DFT results

| Compound | Space group | System | measured | Functional | Remark | Result |
|---|---|---|---|---|---|---|
| ordered Ge<sub>0.3125</sub>Si<sub>0.6875</sub> | Cm, No. 8 | - | - | DFT (r2SCAN) | - | rms atomic displacement of germanium per Cartesian direction at 0 K 0.040 Å; rms atomic displacement of silicon per Cartesian direction at 0 K 0.048 Å |
| In<sub>2</sub>Zn<sub>3</sub>S<sub>6</sub> | P3m1, No. 156 | - | - | r2SCAN+SOC | The undoped crystal's own electrons and holes change the coefficient by 10 μV/K or more up to 10¹⁹ per cm³ at 600 K and up to 10¹⁹ at 900 K, and the second set's often at heavier doping and lower temperature too. Those values, of which some even have their sign reversed, hang on the gap, and on giving electrons and holes the same relaxation time. r2SCAN usually makes a gap too narrow. HSE06 gives these bands a gap of 0.74 eV | Seebeck coefficient along a at zero doping and T = 300 K -245 μV K⁻¹; Seebeck coefficient along a at zero doping and T = 600 K -88 μV K⁻¹; Seebeck coefficient along a at zero doping and T = 900 K -46 μV K⁻¹ |
| Mg<sub>2</sub>P<sub>2</sub>Se<sub>6</sub> | C2/m, No. 12 | for T = 600 K | - | r2SCAN+rVV10 | - | median speed of heat-carrying phonons along the highest-κ direction 2.2 km s⁻¹; median τ of heat-carrying phonons along the κ<sub>max</sub> direction 9.1 ps |
| AgCuGa2Se2Te2 | C2, No. 5 | valence-band holes | - | HSE06+SOC | - | maximum power factor divided by relaxation time at 300 K with a Seebeck coefficient magnitude of at least 100 μV/K 4.7 ×10¹⁰ W/(m K² s); maximum power factor divided by relaxation time at 600 K with a Seebeck coefficient magnitude of at least 100 μV/K 25 ×10¹⁰ W/(m K² s) |
| TiZrCa<sub>2</sub>Ge<sub>2</sub>O<sub>10</sub> | P-1, No. 2 | for T = 300 K | - | DFT (r2SCAN) | - | median mean free path of heat-carrying phonons 11 nm; v<sub>median</sub> of heat-carrying phonons 3.3 km s⁻¹; median relaxation time of heat-carrying phonons 3.4 ps |
| Sb<sub>2</sub>OTe<sub>2</sub> | C2/m, No. 12 | conduction electrons | - | r2SCAN+SOC | The undoped crystal's own electrons and holes change the coefficient by 10 μV/K or more up to 10¹⁹ per cm³ at 300 K, up to 10²⁰ at 600 K and up to 10²⁰ at 900 K, and the second set's often at heavier doping and lower temperature too. Those values hang on the gap, and on giving electrons and holes the same relaxation time. r2SCAN usually makes a gap too narrow. HSE06 gives these bands a gap of 0.35 eV | thermoelectric power at 900 K and a carrier density of 1e+18 cm⁻³ -92 μV K⁻¹; thermoelectric power at 900 K and a carrier density of 1e+19 cm⁻³ -101 μV K⁻¹; thermoelectric power at 900 K and a carrier density of 1e+20 cm⁻³ -144 μV K⁻¹; thermoelectric power at 900 K and a carrier density of 1e+21 cm⁻³ -35 μV K⁻¹ |
| Y3MnO6 | Cmc2_1 | T = 300 K | - | r2SCAN+U | - | frequency at 50% cumulative lattice thermal conductivity 56 1/cm; frequency at 90% cumulative lattice thermal conductivity 211 1/cm |
| Zn<sub>4</sub>P<sub>6</sub>ON<sub>12</sub> | I-43m, No. 217 | - | - | DFT (r2SCAN) | - | frequency ω of the strongest infrared-active mode 1028 1/cm; intensity of the strongest infrared line 11621 km/mol; total infrared absorption intensity 26772 km/mol; highest longitudinal-optic (LO) polar mode frequency 1156 1/cm |
| NiNaIO<sub>6</sub> | P312, No. 149 | for T = 600 K | - | DFT (r2SCAN) | - | median group velocity of heat-carrying phonons along the direction of lowest thermal conductivity 1.4 km s⁻¹; median relaxation time τ of the heat carriers in the most thermally resistive direction 5.7 ps |
| CrBeLa<sub>3</sub>S<sub>7</sub> | P6<sub>3</sub>, No. 173 | for T = 300 K | - | DFT (r2SCAN) | - | frequency at 50% cumulative lattice thermal conductivity 39 1/cm; frequency at 90% cumulative lattice thermal conductivity 151 1/cm |
| delafossite AlCuO<sub>2</sub> | R-3m, No. 166 | - | electronic permittivity 5.1 (single crystal, in the basal plane, fit to refractive-index dispersion from interference fringes) | DFT (r2SCAN) | - | high-frequency relative permittivity 5.25; ionic part of the relative permittivity 3.80; index of refraction 2.29; birefringence Δn 0.358; optical reflectivity at photon energies below E<sub>g</sub> 0.154; high-frequency polarizability α<sub>∞</sub> 5.54 Å³ per formula unit |
| ordered GaSb<sub>0.25</sub>As<sub>0.75</sub> | P-43m, No. 215 | - | - | HSE06+SOC | - | intrinsic electrical conductivity divided by the relaxation time at 600 K 0.0034 ×10¹⁸ per Ω m s; intrinsic electrical conductivity divided by the relaxation time at 900 K 0.056 ×10¹⁸ per Ω m s |
| AlAuTi | F-43m, No. 216 | for T = 300 K | - | DFT (r2SCAN) | - | κ<sub>L</sub> 25 W/mK; isotopically pure κ<sub>ph</sub> 25 W/mK; lattice thermal conductivity at a crystallite size of 100 nm 11 W/mK; lattice thermal diffusivity 12 mm²/s; C<sub>V</sub> per unit volume 2.03 MJ/(m³ K); heat-capacity-weighted anharmonic linewidth (% of frequency) 0.53 |
| ZnCN<sub>2</sub> | R-3m, No. 166 | conduction electrons | - | HSE06+SOC | - | thermoelectric power at 900 K and a carrier density of 1e+18 cm⁻³ -679 μV K⁻¹; thermoelectric power at 900 K and a carrier density of 1e+19 cm⁻³ -481 μV K⁻¹; thermoelectric power at 900 K and a carrier density of 1e+20 cm⁻³ -286 μV K⁻¹; thermoelectric power at 900 K and a carrier density of 1e+21 cm⁻³ -115 μV K⁻¹ |
| B2 AlIr | Pm-3m, No. 221 | - | - | PBEsol+SOC | - | maximum phonon energy 54 meV |
| SnS | P-1, No. 2 | for T = 300 K | - | r2SCAN+rVV10 | - | phonon frequency below which 50% of the heat is carried for a grain size of 100 nm 42 1/cm; phonon frequency below which 90% of the heat is carried for a grain size of 100 nm 186 1/cm |
| AlNaO<sub>2</sub> | Pna2<sub>1</sub>, No. 33 | - | - | DFT (r2SCAN) | signs depend on the cell's orientation | ionic contribution to the Pockels coefficient r<sub>33</sub> 1.01 pm/V; ionic contribution to the Pockels coefficient r<sub>23</sub> -0.75 pm/V; ionic contribution to the Pockels coefficient r<sub>51</sub> -0.49 pm/V; ionic contribution to the Pockels coefficient r<sub>42</sub> -0.49 pm/V; ionic contribution to the Pockels coefficient r<sub>13</sub> -0.46 pm/V |
| AuK<sub>2</sub>CsO<sub>2</sub> | Pnma, No. 62 | for T = 300 K | - | DFT (r2SCAN) | - | κ<sub>L</sub> 0.85 W/mK; isotopically pure κ<sub>ph</sub> 0.86 W/mK; lattice thermal conductivity at a crystallite size of 100 nm 0.76 W/mK; lattice thermal diffusivity 0.53 mm²/s; C<sub>V</sub> per unit volume 1.60 MJ/(m³ K); heat-capacity-weighted anharmonic linewidth (% of frequency) 5.5 |
| Zn<sub>2</sub>CdMg<sub>2</sub>S<sub>5</sub> | I-4m2, No. 119 | conduction electrons | - | HSE06+SOC | - | thermoelectric power at 600 K and a carrier density of 1e+18 cm⁻³ -395 μV K⁻¹; thermoelectric power at 600 K and a carrier density of 1e+19 cm⁻³ -206 μV K⁻¹; thermoelectric power at 600 K and a carrier density of 1e+20 cm⁻³ -66 μV K⁻¹ |
| BiInO3 | Pna21 | - | - | DFT (r2SCAN) | signs depend on the cell's orientation | piezoelectric tensor component e<sub>15</sub> 0.13 C/m²; piezoelectric tensor component e<sub>24</sub> -0.54 C/m²; piezoelectric tensor component e<sub>31</sub> 0.44 C/m²; piezoelectric tensor component e<sub>32</sub> 0.94 C/m²; piezoelectric tensor component e<sub>33</sub> 2.87 C/m² |
| YTaO4 | P21/c | - | - | DFT (r2SCAN) | - | root-mean-square displacement of yttrium atoms along a at 298 K 0.082 Å; root-mean-square displacement of yttrium atoms along b at 298 K 0.070 Å; 298 K rms displacement ⟨u_c²⟩^(1/2) of yttrium atoms 0.065 Å; root-mean-square displacement of tantalum atoms along a at 298 K 0.062 Å; root-mean-square displacement of tantalum atoms along b at 298 K 0.062 Å; 298 K rms displacement ⟨u_c²⟩^(1/2) of tantalum atoms 0.058 Å |
| Han purple (CuBaSi<sub>2</sub>O<sub>6</sub>) | I4<sub>1</sub>/acd, No. 142 | for T = 300 K | - | DFT (r2SCAN) | - | median mean free path of heat-carrying phonons 2.5 nm; v<sub>median</sub> of heat-carrying phonons 2.1 km s⁻¹; median relaxation time of heat-carrying phonons 1.3 ps |
| Ba<sub>7</sub>TiB<sub>6</sub>O<sub>18</sub> | R-3, No. 148 | - | - | DFT (r2SCAN) | - | averaged Ba self-IFC 105 N/m; averaged Ti self-IFC 338 N/m; averaged B self-IFC 589 N/m; averaged O self-IFC 281 N/m |
| Au<sub>3</sub>Rb<sub>2</sub> | Immm, No. 71 | - | - | DFT (r2SCAN) | - | plasma energy ħω_p 4.0 eV; RMS Fermi speed 0.97 ×10⁶ m/s; sum of the spin-up and spin-down DOS at the Fermi energy 0.19 per eV per atom; electron-phonon coupling parameter λ<sub>ep</sub> 0.27; electron–phonon transport coupling constant λ<sub>tr</sub> 0.26; λ<sub>tr</sub>-weighted median phonon energy 6.6 meV |